Calculated properties

Within PET-OMat-S (machine-learned potential), MoNbAl2 (P4/mmm) is found to have a V/N of 16 A^3/atom.
NiPSe (P3m1) (on the lattice of NiPTe) was studied in r²SCAN+rVV10, where its avg. NN distance rNN equals 2.329 Å and its average distance from the Se site to its 3 nearest neighbors equals 2.415 Å.
NbAu2 (P6/mmm) was studied in r²SCAN, where its formation energy per atom equals -0.2 eV per atom.
Within GGA-PBEsol, Ga5N4As (Imm2) (on the lattice of Al5N4As) is found to have an electronic density of states near the Fermi level (within about 0.2 eV) of 0.073 states/eV per atom.
Cd2SrO3 (P-3m1) was studied in PET-OMAD-S (machine-learned potential) (remark: without LO-TO splitting), where its highest phonon wavenumber at q = 0 (without LO–TO splitting) equals 432 cm⁻¹.
Within N12, CaIrMnSi2 (I-4m2) is found to have a theoretical band-gap energy of 0.0 eV.
Within GGA-PBEsol, Na2Li2CaP2 (R-3m) is found to have a V/N of 19 A^3/atom.
Within HSE, TiWSSe3 (P3m1) (remark: doubtful: it includes the strain energy of another functional's geometry) is found to have a formation energy per atom of -0.9 eV per atom.
Within MACE-MPA-0 (machine-learned potential), ordered Hf0.5Zr0.5V5 (C2/m) (+0.8% biaxial strain in the (001) plane) is found to have a V/N of 15 A^3/atom.
zinc-blende GaAs (F-43m) (+1% biaxial strain in the (110) plane) was studied in Tersoff (force field), where its V/N equals 23 A^3/atom. In experiments on unstrained GaAs (F-43m), the volume is 22.59 Å³/atom (diffraction).
Within r²SCAN, HfZnIn (P63/mmc) is found to have a phonon contribution to the basal-plane electrical resistivity at 300 K of 47.79 uOhm cm, a phonon-limited electrical resistivity ρc at 300 K of 14.36 uOhm cm, an electron-phonon coupling strength λ of 0.310 and an electron mean free path (EMFP) at 300 K of 8.456 nm.
CsRbLiInH6 (P3m1) (+1.6% biaxial strain in the (0001) plane, other dimensions held) was studied in GGA-PBEsol, where its E_strain equals 1.184 meV per atom and its mean in-plane stress σ∥ (positive = tensile) equals 0.698 GPa.
Within GGA-PBEsol, Ba2Mg2As2O (P63/mmc) is found to have an effective mass of electrons of 0.31 m0.
Within PET-OMat-S (machine-learned potential), Al4NP2As (R3m) is found to have a bulk modulus K of 87 GPa.
Within HSE12+SOC, TiHfNi (Fmmm) is found to have a theoretical band-gap energy of 0.0 eV.
Y3AuCu2 (P4/mmm) was studied in GGA-PBEsol, where its lowest zone-center optical phonon frequency (negative if imaginary) equals 58.92 cm⁻¹, its phonon contribution to the basal-plane electrical resistivity at 300 K equals 22.65 uOhm cm, its phonon-limited electrical resistivity ρc at 300 K equals 28.80 uOhm cm, its electron-phonon coupling strength λ equals 0.444 and its electron mean free path (EMFP) at 300 K equals 5.485 nm.
AgCuF6 (P312) (+3.6% shear strain between [11-20] and [1-100]) was studied in r²SCAN, where its lowest zone-center optical phonon frequency (negative if imaginary) equals 135.6 cm⁻¹.
Within PBEsol+DMFT, PtIrCu2 (Fm-3m) (on the lattice of PtAgCu2) is found to have a theoretical band-gap energy of 0.0 eV.
FeMnO3 (R-3) was studied in HSE, where its formation energy per atom equals -1.7 eV per atom.
AlB3N4 (Cm) was studied in HSE06+BSE, where its binding energy of the first direct exciton equals 0.383 eV, its first bright exciton energy EX equals 4.007 eV and its refractive index at 589 nm including excitonic effects equals 2.283.
CrAs2 (P-6m2) was studied in r²SCAN, where its lowest zone-center optical phonon frequency (negative if imaginary) equals 171.4 cm⁻¹.
Within DD-RSH-CAM, wurtzite ZnS (P63mc) (-2.4% uniaxial strain along [11-20], other dimensions held) is found to have a theoretical band-gap energy of 4.0 eV. As measured, unstrained ZnS (2H, P63mc) has a band gap of 3.91 eV (2 K, gap at Gamma).
Rh5Cd (P4/mmm) (+2.4% uniaxial strain along [110]) was studied in WC, where its electronic density of states near the Fermi level (within about 0.2 eV) equals 1.364 states/eV per atom.
Within r²SCAN, V2S5 (P21/m) (remark: doubtful: it includes the strain energy of another functional's geometry) is found to have a formation energy per atom of -0.7 eV per atom.
BeZn4S4Te (R3m) was studied in HSE, where its V/N equals 20 A^3/atom.
Ca3S2Te (P-3m1) (-1.5% biaxial strain in the (0001) plane) was studied in GGA-PBEsol (remark: without LO-TO splitting), where its highest phonon wavenumber at q = 0 (without LO–TO splitting) equals 298 cm⁻¹.
Within r²SCAN, Ti2AlC (R-3m) is found to have a basal-plane ρλ of 13.07 10⁻¹⁶ Ω m², a c-axis resistivity–mean free path product of 70.39 10⁻¹⁶ Ω m² and a ΔE relative to P63/mmc of 45.42 meV per atom.
Within HSE, ordered InAs0.4P0.6 (R3m) is found to have a theoretical band-gap energy of 0.8 eV. In the lab, InAs0.4P0.6 (alloy, F-43m) shows a band gap of 0.93 eV (film, 4 K, photoluminescence).
ZnAl2SnAs4 (I-42m) was studied in GGA-PBEsol, where its orientationally averaged effective hole mass (harmonic average) equals 0.127 m0, its GH equals 35.80 GPa, its Hill Young's modulus EH equals 91.06 GPa, its c11 equals 98.90 GPa and its c12 equals 51.40 GPa.
Within MACE-MPA-0 (machine-learned potential), PdNiSi2 (Pmc21) is found to have a formation energy per atom of -0.5 eV per atom.
HfVSe2Te2 (P-6m2) (on the lattice of HfMoSe2Te2) was studied in HSE, where its theoretical band-gap energy equals 0.0 eV.
Al2AsSb (Pmm2) was studied in GGA-PBEsol (remark: doubtful), where its low-frequency dielectric constant equals 13.